HSE06 predicts that the (100) facet of Ti3Ge [Cmcm] (film thickness 9.0 Å) has a calculated bandgap of 0.00 eV. r²SCAN predicts that Mn3RuIn4Sn4 [P4] has a calculated bandgap of 0.00 eV. LDA gives Zr3Ni4As2Sb2 [I-42m] a calculated bandgap of 0.50 eV. HISS predicts that the (101) surface of HfTa4Nb5 [P4/mmm] (12.9 Å film) has a calculated bandgap of 0.00 eV. r2SCAN+D3(BJ)-ATM predicts that the (010) facet of ordered Mg0.25Cd0.25Zn0.5Se [Cm] (film thickness 4.1 Å) has a calculated bandgap of 2.88 eV. In the lab, Ba3GeO (Pnma) shows a band gap of 0.58 eV (orthorhombic inverse perovskite, ceramic, 300 K, diffuse reflectance). sX-LDA predicts that Ba3GeO [Pnma] has a calculated bandgap of 0.36 eV. As measured, SiTe (amorphous) has an optical gap of 1.24 eV (mobility edge to mobility edge transition, pump-probe reflectivity). SCAN+rVV10 predicts that SiTe [C2] has a calculated bandgap of 0.43 eV. PBEsol gives the (100) facet of V7W2Mo2 [C2/m] (film thickness 5.4 Å) a calculated bandgap of 0.00 eV. HSE06 gives the (001) surface of HfCoAl2 [Cmcm] (9.9 Å film) a calculated bandgap of 0.00 eV. HSE06 gives the (001) facet of MgNb2S4 [Pnnm] (film thickness 6.7 Å) a calculated bandgap of 0.55 eV. HSE12 predicts that the (11-20) surface of BaOsFeO6 [P312] (7.6 Å film) has a calculated bandgap of 1.26 eV. HSE06 gives Cs2CuAuBr6 [I4/mmm] a calculated bandgap of 1.53 eV.